* Heusler InCu₂Ti [Fm3̄m]: r²SCAN-L average volume per atom 15.1 Å3/atom [experimental value: volume = 15.05 Å³/atom (diffraction)]
* tetragonal indium arsenate [I4₁/amd]: MS2 average volume per atom 12.2 Å3/atom